First-principles data

BTi in Pnma (-1.2% biaxial strain in the (010) plane) was studied in PBEsol+DMFT, where its computed band-gap energy equals 0.00 eV. When unstrained BTi (Pnma) is measured, the band gap is 0 eV (a metal, no gap).
Within DD-r²SCANH, V2MoO8 in Cmm2 is found to have a computed band-gap energy of 2.27 eV.
Within HSE06+D3, β-As2Te3 (+0.8% uniaxial strain along [0001]) is found to have a computed band-gap energy of 0.44 eV. Experiment gives unstrained As2Te3 (C2/m) a band gap of 0.43 eV.
Ga2InSe3 in C2/m (on the lattice of InGa2Te3) was studied in HSE06+D3(BJ), where its computed band-gap energy equals 1.34 eV.
Within HSE06 hybrid DFT, La3GeN in Pm-3m is found to have a computed band-gap energy of 0.00 eV.
Within DFT (PBEsol), Pd2Si2Sr in P4/nmm (+1.12% shear strain between [001] and [110]) is found to have a computed band-gap energy of 0.00 eV.
CdPb6Se8Sn in P2/m was studied in HSEsol, where its computed band-gap energy equals 0.42 eV.
Within DFT-LDA, AsSeSn in Pnna (on the lattice of GeAsSe) is found to have a computed band-gap energy of 0.99 eV.
LaMnP2Ru in I-4m2 was studied in vdW-DF3-opt1, where its computed band-gap energy equals 0.00 eV.
Within vdW-DF-cx, Hf3MgN4 in Pm-3m is found to have a computed band-gap energy of 0.00 eV.
Br5Cs2Li2Na in P1 (+1.5% uniaxial strain along [100]) was studied in GW (G0W0@r²SCAN) (remark: doubtful: the cell's symmetry or starting geometry may have kept it from a lower structure), where its computed band-gap energy equals 6.74 eV.
Within HSE06 hybrid DFT, Ge7Se6Te in C2/m is found to have a computed band-gap energy of 0.26 eV.
Within HSE06 hybrid DFT, Co2Ni4Pt in Imm2 is found to have a computed band-gap energy of 0.00 eV.
CaO12Sr3 in C2 (+5.4% shear strain between [010] and [001]) was studied in HSE06 hybrid DFT, where its computed band-gap energy equals 4.55 eV.
NbPt2SSe5 in P3m1 (at 3 GPa) was studied in r²SCAN+rVV10, where its computed band-gap energy equals 0.00 eV.
Within SCAN+rVV10, monoclinic BaBiO3 in C2/m (+3% uniaxial strain along [001], other dimensions held) is found to have a computed band-gap energy of 0.42 eV.
MoSe8Ti2V in Cm was studied in HSE06 hybrid DFT, where its computed band-gap energy equals 0.00 eV.
NbO in Pm-3m was studied in HSE06 hybrid DFT, where its computed band-gap energy equals 0.00 eV. In experiments on it, the band gap is 0 eV (NaCl type, a metal, no gap).
C2PSeZr4 in P-6m2 was studied in DFT (PBEsol), where its computed band-gap energy equals 0.00 eV.
Within HSE06 hybrid DFT, Fe3Mn2NiPt2 in Pmm2 (remark: not the ground state; doubtful: it relaxed to a cell whose proportions differ from the given one's by over 8%) is found to have a computed band-gap energy of 0.00 eV.
Within DFT-LDA, Ag2PdSe2 in Cmc2_1 (on the lattice of Na2PdSe2) is found to have a computed band-gap energy of 0.00 eV.
Ga2Ir2La in P4/nmm was studied in DFT-LDA, where its computed band-gap energy equals 0.00 eV.
Within HSE06 hybrid DFT, AsPZn in C2 is found to have a computed band-gap energy of 0.00 eV.
Within MGGAC, Ga3Mn2 in P4/m (no spin) is found to have a computed band-gap energy of 0.00 eV.
Within r2SCAN meta-GGA, B2Ir3U in P6/mmm (+1.5% uniaxial strain along [0001]) is found to have a computed band-gap energy of 0.00 eV. Measurements on unstrained B2Ir3U (phase not stated) find a band gap of 0 eV (a metal, no gap).
Within HSE12s, Ni4Si6Y in I-42m is found to have a computed band-gap energy of 0.00 eV.
Ag2Br4Zn in Aem2 (on the lattice of Ag2ZnCl4) was studied in r2SCAN meta-GGA, where its computed band-gap energy equals 1.72 eV.
Within DFT-LDA, Ge2V in P6_222 (-1% biaxial strain in the (0001) plane) is found to have a computed band-gap energy of 0.00 eV.
Within r2SCAN meta-GGA, D023 InPd3 (+1% biaxial strain in the (001) plane, other dimensions held) is found to have a computed band-gap energy of 0.00 eV.
Within DD-RSH-CAM, CBr3F in Pnma (at 6 GPa) is found to have a computed band-gap energy of 5.78 eV.
Within r²SCAN0, Tl6OSe2 in P-3m1 is found to have a computed band-gap energy of 1.73 eV.
Within r2SCAN meta-GGA, Mg4La2PtCd in Amm2 is found to have a computed band-gap energy of 0.00 eV.